Computed values

crystal; symmetry; system; functional; remark; result; expt.
K₄GaTaCl₁₂ (potassium gallium tantalum chloride); R3̄m, #166; -; GGA-PBEsol; -; calculated Eg (direct) 1.390 eV; -
Sn2HfSiO8; Cmm2; -; GGA-PBE; -; calculated E_gap 2.09 eV; -
GaAl2PAs2; P3m1; +0.75% uniaxial strain along [0001]; GGA-PBE; -; average lateral strain -0.139 %; -
Na₂TaNbO₆ (sodium tantalum niobium oxide); Fm3̄m, #225; at 12 GPa; HSE06@PBE; -; calculated Eg (direct) 3.917 eV; -
H₂PbCr₂As₂O₁₀; C2/m, #12; -; DFT-LDA; -; maximum site-projected spin moment 2.745 μ_B; -
CdZnS2; P3m1; +1% biaxial strain in the (10-10) plane; Stillinger-Weber (force field); -; average volume per atom 22.4 Å^3/atom; -
TaW2MoP4; Amm2; -; PET-OMat-S (machine-learned potential); -; wavenumber of the lowest-lying optical phonon at the Brillouin zone centre (negative if imaginary) 97.73 1/cm; -
IrCoAl2; P4/mmm; -; GGA-PBE; -; ΔHf -0.78 eV per atom; -
GaAl2; P-3m1; +1.5% uniaxial strain along [0001]; PET-OMAD-S (machine-learned potential); -; wavenumber of the lowest-lying optical phonon at the Brillouin zone centre (negative if imaginary) 75.63 1/cm; -
Li4TiFe3O8; C2/m; -; r2SCAN meta-GGA; -; magnetic moment per atom 0.32 μB/atom; -
Ti3Hg; Pm-3m; -; revPBE; -; "density of states within about 0.2 eV of the Fermi energy 1.230 states/eV per atom; mean magnitude of the group velocity on the Fermi surface 2.217 10⁵ m/s"; -
PdNi2Sn; Fm-3m; -; r2SCAN+rVV10; -; average volume per atom 13.6 Å^3/atom; -
HfTiO4; Pmn21; +2.25% shear strain between [001] and [010]; DFT-LDA; -; conduction-band effective mass 0.95 m_0; -
ZrN (zirconium nitride); Fm3̄m, #225; on the lattice of TiN; CHGNet 0.3.0 (machine-learned potential); -; "polycrystalline longitudinal sound velocity 10.49 km/s; speed of sound (shear waves, polycrystal) 3.569 km/s; θD^el 569.1 K"; unstrained ZrN (B1, Fm-3m): Debye temperature = 515 K (calorimetric, computed per mole of metal atoms, not per mole of all atoms, low-temperature specific heat)
TaVMoC₂ (tantalum vanadium molybdenum carbide); R3m, #160; +4.5% uniaxial strain along [1-100], other dimensions held; r2SCAN meta-GGA; -; "density of states within about 0.2 eV of the Fermi energy 0.652 states/eV per atom; E_strained − E_unstrained 30.26 meV/atom; σ (uniaxial, tension positive) 18.07 GPa"; -
intermetallic Ti₂TaW₃Al₁₀; P4mm, #99; -; PET-MAD-S 1.6 (machine-learned potential); -; ΔHf -0.21 eV per atom; -
SnGe₂N₄; Imma, #74; +1.5% biaxial strain in the (001) plane; GGA-PBE; doubtful: the gap is so narrow that the bands may be inverted; conduction-band effective mass 0.12 m_0; -
TiMo₂NiSi₄ (titanium molybdenum nickel silicide); Pm, #6; -; rev-vdW-DF2; doubtful: it includes the strain energy of another functional's geometry; ΔHf -0.36 eV per atom; -
CuSn₃O₄ (copper tin oxide); -; two-dimensional crystal, +6% uniaxial strain in its plane, at right angles to a shortest lattice vector; GGA-PBEsol; -; magnetic moment per atom 0.07 μB/atom; -
1T-SnSe2; P-3m1; -; DFT-LDA; -; average volume per atom 24.5 Å^3/atom; volume = 25.73 Å³/atom (diffraction)
ordered Cd₀.₅Zn₀.₅Te; P4̄m2, #115; -; GGA-PBE; -; average volume per atom 33.0 Å^3/atom; -
Bi₂InSbTe₆; -; two-dimensional crystal; HSE06@PBE; -; calculated E_gap 0.69 eV; -
GaIn3N4; Pmm2; -; GGA-PBE; -; average volume per atom 14.4 Å^3/atom; -
SnHfSi₂O₈; Pmmm, #47; -; GGA-PBEsol; -; calculated E_gap 2.00 eV; -